Computed values

Q: What does r²SCAN+U+rVV10 give for monoclinic MgV$_{2}$F$_{12}$ (space group P2$_{1}$, monoclinic)?
A: The barrier height for layer gliding is 1.02 meV/Å^2.

Task: estimate the r²SCAN result for orthorhombic La$_{5}$Sn$_{4}$ (space group Pnma, orthorhombic).
Answer: shear modulus μ 23 GPa and modulus of elasticity 60 GPa

In experiments on Sr2CdAs2 (Cmc21), the volume is 28.52 Å³/atom (150 K, diffraction).
Task: estimate the r²SCAN+rVV10 result for orthorhombic Sr$_{2}$CdAs$_{2}$ (space group Cmc2$_{1}$, orthorhombic).
Answer: mean atomic volume 28.5 Å³ per atom

Q: What does r²SCAN give for the (11-20) surface of NaY2Al7C7 (space group R3m)?
A: The ionisation energy is 3.79 eV.